DFT results

tetragonal SnO$_2$ (tin dioxide) in P4$_2$/nmc, no. 137 by HSE06 => computed smallest valence-to-conduction band gap at the same k-point 2.892 eV; vs observed: SnO2 (P42/mnm): band gap 3.6 eV (bulk)
tetragonal PbSc$_2$ZrO$_6$ in P4/mmm, no. 123 by LDA (VWN) => computed smallest valence-to-conduction band gap at the same k-point 1.134 eV
monoclinic TaNbO$_5$ in P2/m, no. 10, shear strain of +1.12% between the [010] and [100] directions by HSE06@PBE => computed smallest valence-to-conduction band gap at the same k-point 4.022 eV
Sn2SbTaO6 in Amm2 by PBE => computed smallest valence-to-conduction band gap at the same k-point 1.339 eV
β-NaS in P63/mmc by LDA => computed smallest valence-to-conduction band gap at the same k-point 1.105 eV
c-boron nitride by PBE => computed smallest valence-to-conduction band gap at the same k-point 8.735 eV; vs observed: BN (hexagonal (h-BN), P63/mmc): smallest direct gap 6.45 eV (film, doped, 300 K, photocurrent excitation spectroscopy)
hexagonal Al$_2$SeS in P-6m2, no. 187 by HSE06@PBE => computed smallest valence-to-conduction band gap at the same k-point 3.159 eV
beta-gallium selenide by HSE06 => computed smallest valence-to-conduction band gap at the same k-point 1.751 eV; vs observed: smallest direct gap 1.97 eV (powder, diffuse reflectance)
GaBPAs in R3m by PBEsol => computed smallest valence-to-conduction band gap at the same k-point 1.176 eV
PbZnSSe in P3m1, -1.5% uniaxial strain along [0001] by HSE06@PBE => computed smallest valence-to-conduction band gap at the same k-point 0.994 eV
4H-SiC in P63mc, +1.5% biaxial strain in the (0001) plane, other dimensions held by PBEsol => computed smallest valence-to-conduction band gap at the same k-point 3.243 eV; vs observed: unstrained SiC (3C, F-43m): smallest direct gap 6.0 eV (298 K)
BiOI (bismuth oxide iodide), two-dimensional structure, uniaxial strain of +3% parallel to the shortest primitive vector by LDA => computed smallest valence-to-conduction band gap at the same k-point 1.672 eV
cubic lithium bismuthide, -1.2% biaxial strain parallel to (001) by PBEsol => computed smallest valence-to-conduction band gap at the same k-point 1.152 eV
A-type yttria in P-3m1, no. 164, +3% biaxial strain parallel to (11-20) by GW (G0W0 from PBEsol) => computed smallest valence-to-conduction band gap at the same k-point 5.762 eV; vs observed: unstrained Y2O3 (Ia-3): optical gap 5.61 eV (polycrystal, Tauc analysis of the UV absorption edge)
trigonal In$_2$PAs in P3m1, no. 156 by PBE0 => computed smallest valence-to-conduction band gap at the same k-point 1.540 eV
tetragonal NaAgO in I4/mmm, no. 139 by r2SCAN => computed smallest valence-to-conduction band gap at the same k-point 1.686 eV
tetragonal NaLiI$_6$O$_{16}$ in P-4, no. 81, pressurized to 5 GPa by PBE => computed smallest valence-to-conduction band gap at the same k-point 2.855 eV
orthorhombic Nb$_2$O$_5$ (niobium(V) oxide) in Pmmn, no. 59, +1% [001] uniaxial strain by AM05 => computed smallest valence-to-conduction band gap at the same k-point 2.998 eV; vs observed: unstrained Nb2O5 (orthorhombic, Pbam): band gap 3.5 eV
rhombohedral Mg$_2$TiSiO$_6$ in R3, no. 146, -3.6% [0001] uniaxial strain by r2SCAN => computed smallest valence-to-conduction band gap at the same k-point 3.821 eV
tetragonal NaCa$_2$LaTi$_4$O$_{12}$ in P-42m, no. 111 by PBE0 => computed smallest valence-to-conduction band gap at the same k-point 4.089 eV
tetragonal RbGaF$_4$ in I-4m2, no. 119, using the CsGaF$_4$ cell parameters by HSE06@PBE => computed smallest valence-to-conduction band gap at the same k-point 7.862 eV
Be2AlN2Cl in P-6m2 by HSE06 => computed smallest valence-to-conduction band gap at the same k-point 3.371 eV
hexagonal Ga$_3$AlB$_2$N$_6$ in P-6m2, no. 187 by HSE06 => computed smallest valence-to-conduction band gap at the same k-point 2.777 eV
rhombohedral GaAl$_4$N$_5$ in R3m, no. 160 by HSE06 => computed smallest valence-to-conduction band gap at the same k-point 4.495 eV